Computed values

When Ba₂AgCo₃F₁₂ (C2/m) is calculated with r2SCAN+U, the NN Co–F separation is 1.80 Å, the NN Ba–F separation is 2.50 Å and the NN Ag–F separation is 2.52 Å.
We ran HSE06 on TiVSe₃ (R3̄) and found that its theoretical minimum direct band gap is 1.02 eV.
We ran r2SCAN+rVV10 on TlMgCl3 (Pnma) and found that its ΔE_f is -1.85 eV/atom.
When LaIrAuAl₅ (Imm2) is calculated with r2SCAN, the free-carrier plasma energy without interband screening is 4.66 eV, the minimum unscreened plasma energy over polarizations is 4.18 eV, the ħω of the lowest plasmon is 14.55 eV, the opaque-surface solar absorptance α_sol is 41 %, the light transmittance τ_v of a 10 nm layer is 20 % and the energy width ΔE of the hyperbolic window is 0.00 eV.
When Sr₂YCu₂MnO₇ (Ima2) is calculated with r2SCAN+U, the EFG V_zz (Cu) is -9.71 ×10²¹ V/m², the EFG asymmetry parameter η at the Cu site is 0.00, the absolute value of eQV_zz/h at the copper nucleus is 51.7 MHz, the highest-frequency Cu NQR line is 25.8 MHz, the EFG V_zz (Mn) is -4.85 ×10²¹ V/m² and the EFG asymmetry parameter η at the Mn site is 0.50.
When YbCoGa₅ (P4/mmm) is calculated with r2SCAN, the volume is 16.5 A^3/atom. In the lab, YbCoGa5 (P4/mmm) shows a volume of 16.87 Å³/atom (298 K, diffraction).
When Na2Ta2SeS3 (P3m1) is calculated with r2SCAN + SOC, the r2SCAN gap with SOC is 0.71 eV.
When TaTe₄I (P1̄) is calculated with r2SCAN+rVV10 shifted to the HSE06 gap, the n(0) is 4.01, the optical permittivity ε_opt is 16.1, the refractive index at a wavelength of 589 nm is 3.58, the Δn (long-wavelength limit) is 0.853, the refractive-index anisotropy at 589 nm is 2.551 and the absorption threshold for vertical transitions at α = 1 μm⁻¹ is 0.83 eV.